r2SCAN+U predicts that Cu3Mo2O10 [P21/c] has a density of 4.35 g/cm³ and an energy above competing phases of 116 meV/atom. r2SCAN meta-GGA predicts that the (100) surface of Rh2O3(II)-type Fe2O3 [Pbcn] has an ionization potential of 5.5 eV. As measured, Fe2O3 (hematite (alpha, corundum type), R-3c) has an ionisation energy of 6.6 eV (film, photoelectron spectroscopy). r2SCAN meta-GGA predicts that K3LiGe2Si2 [Pnma] has a density of 2.34 g/cm³, an energy above competing phases of 14 meV/atom and a cohesive energy of 2.89 eV/atom. r2SCAN+U predicts that copper oxoselenite [P41] has a theoretical band gap of 1.6 eV. Measurements on Cu2O(SeO3) (cubic chiral, P213) find a band gap of 2.5 eV (single crystal, 15 K, spectroscopic ellipsometry).